DFT results

crystal, space group, case, functional, cell volume per atom [Å³ per atom], observed
Co2KNa7O6, C2/m, -, PBE+U, 16, -
BePdF6, R-3, -3.6% biaxial strain in the (0001) plane, GGA-PBE, 10, -
BaPd2P2, P4/mmm, at 1 GPa, GGA-PBE, 21, -
CuAu-ordered InGaP2, P-4m2, -, GFN1-xTB (tight binding), 24, -
face-centered cubic gold, -, 4 GPa, TPSS, 17, Au (Fm-3m) at ambient pressure: volume = 16.96 Å³/atom (diffraction)
GdO3Y, P3m1, +2% axial strain in the [1-100] direction, PET-OMat-S+D3(BJ) (machine-learned potential), 14, -
In4S2SeTe, P3m1, -, PET-OMat-S+D3(BJ) (machine-learned potential), 29, -
CoPdNiSi6, Imm2, +0.8% uniaxial strain along [010], MACE-MPA-0 (machine-learned potential), 14, -